{"compound": "Co3Zn2O8", "space_group": "P63mc", "system": "+1% biaxial strain in the (0001) plane, other dimensions held", "method": "DFT (PBEsol)", "largest spin moment on one atom [μB]": 0.612, "energy relative to the unstrained cell [meV/atom]": 2.136, "mean in-plane stress, positive in tension [GPa]": 4.555}
{"compound": "Sr4MnOsO8", "space_group": "Cmmm", "method": "PBE+U", "largest spin moment on one atom [μB]": 3.820}
{"compound": "Li3FeAs2O8", "space_group": "C2/c", "method": "DFT (r2SCAN)", "largest spin moment on one atom [μB]": 4.160}
{"compound": "NiPS3", "space_group": "C2/m", "system": "under biaxial strain of +3% in the (001) plane", "method": "PBE+D3(BJ)", "largest spin moment on one atom [μB]": 1.113, "energy relative to the unstrained cell [meV/atom]": 16.69, "mean in-plane stress, positive in tension [GPa]": 4.981, "measured": "unstrained NiPS3 (monoclinic layered honeycomb, C2/m): ordered moment 1.05 μB (for Ni, quoted from earlier experiment)"}
{"compound": "CdMnTe2", "space_group": "Cm", "method": "DFT (PBEsol)", "largest spin moment on one atom [μB]": 4.005}
{"compound": "VTe2", "system": "sheet", "method": "revPBE", "largest spin moment on one atom [μB]": 0.984}
{"compound": "Gd2SiCrO8", "space_group": "I-4", "system": "in the unit cell of Gd2SiMoO8", "method": "DFT (PBEsol)", "largest spin moment on one atom [μB]": 6.783}
{"compound": "ZnCr2O4", "space_group": "Fd-3m", "system": "under biaxial strain of +1.2% in the (001) plane", "method": "r2SCANh", "remark": "not the ground state", "largest spin moment on one atom [μB]": 2.461}
{"compound": "Li2MnV3O8", "space_group": "R3m", "system": "uniaxially strained by -1.5% along [0001]", "method": "PBE+U", "largest spin moment on one atom [μB]": 4.515}
{"compound": "elpasolite Rb2KFeF6", "method": "DFT (r2SCAN)", "largest spin moment on one atom [μB]": 4.290}
{"compound": "LiNbO3-type MnTiO3", "method": "PBE+U", "largest spin moment on one atom [μB]": 4.103, "measured": "ordered moment 3.9 μB (for Mn, at 2 K, by neutron diffraction)"}
{"compound": "KCrAs2S7", "space_group": "C2", "method": "mBJ", "largest spin moment on one atom [μB]": 2.693}
{"compound": "cubic EuTiO3", "method": "SCAN", "largest spin moment on one atom [μB]": 6.537}
{"compound": "K2CoI4", "space_group": "P21/m", "system": "+0.8% biaxial strain in the (001) plane", "method": "optB88-vdW", "largest spin moment on one atom [μB]": 2.329}
{"compound": "Mn2SeTe", "space_group": "P-6m2", "system": "in the unit cell of Mn2STe", "method": "hybrid DFT (HSE06)", "largest spin moment on one atom [μB]": 4.314}
{"compound": "AgCrTe2", "space_group": "R3m", "method": "PBE+rVV10L+U", "largest spin moment on one atom [μB]": 3.455}
{"compound": "CsK2CoF5", "space_group": "P4/mbm", "method": "DFT (r2SCAN)", "largest spin moment on one atom [μB]": 2.700}
{"compound": "VSnS4", "space_group": "P-3m1", "method": "DFT (PBE)", "largest spin moment on one atom [μB]": 1.107}
{"compound": "FeN", "space_group": "Fm-3m", "system": "on the lattice of VN", "method": "hybrid DFT (HSE06)", "largest spin moment on one atom [μB]": 3.809}
{"compound": "Na2MnO2", "space_group": "C2/c", "method": "PBE+U", "largest spin moment on one atom [μB]": 4.510}
{"compound": "Li5FeGe2O8", "space_group": "C2", "method": "PBE+U", "largest spin moment on one atom [μB]": 4.230}
{"compound": "Mg16EuAl12", "space_group": "I-43m", "method": "PBE+U", "largest spin moment on one atom [μB]": 6.710}
{"compound": "NaV3NbO9", "space_group": "Pmn21", "method": "DFT (r2SCAN)", "largest spin moment on one atom [μB]": 1.080}
{"compound": "Li4V5Cr3O16", "space_group": "Cm", "method": "DFT (r2SCAN)", "largest spin moment on one atom [μB]": 2.860}
{"compound": "MnTe", "space_group": "P63/mmc", "method": "HSEsol", "largest spin moment on one atom [μB]": 3.817, "measured": "MnTe (NiAs type, P63/mmc): ordered moment 5 μB (for Mn)"}
{"compound": "Mo3VS7Se", "space_group": "P3m1", "system": "under biaxial strain of -0.5% in the (0001) plane", "method": "hybrid DFT (HSE06)", "largest spin moment on one atom [μB]": 1.157}
{"compound": "FePS3", "space_group": "C2/m", "method": "DFT (LDA)", "remark": "not the ground state", "largest spin moment on one atom [μB]": 2.963, "measured": "ordered moment 4.52 μB (monoclinic layered, single crystal, for Fe, 2 K, single-crystal neutron diffraction)"}
{"compound": "Li4RuCo3O8", "space_group": "R-3m", "method": "PBE+U", "largest spin moment on one atom [μB]": 2.630}
{"compound": "Bi2RuFeO6", "space_group": "C2/m", "method": "hybrid DFT (HSE06)", "largest spin moment on one atom [μB]": 4.213}
{"compound": "PrBiTe2Cl2", "space_group": "P4mm", "system": "uniaxially strained by +0.5% along [110]", "method": "PBE+D3(BJ)", "largest spin moment on one atom [μB]": 1.940}
{"compound": "α-CoI2", "space_group": "P-3m1", "method": "hybrid DFT (HSE06)", "remark": "not the ground state", "largest spin moment on one atom [μB]": 2.644}
{"compound": "Sr2TiMnO6", "space_group": "P4/mmm", "system": "+2% uniaxial strain along [100]", "method": "DFT (PBE)", "remark": "not the ground state", "largest spin moment on one atom [μB]": 2.565}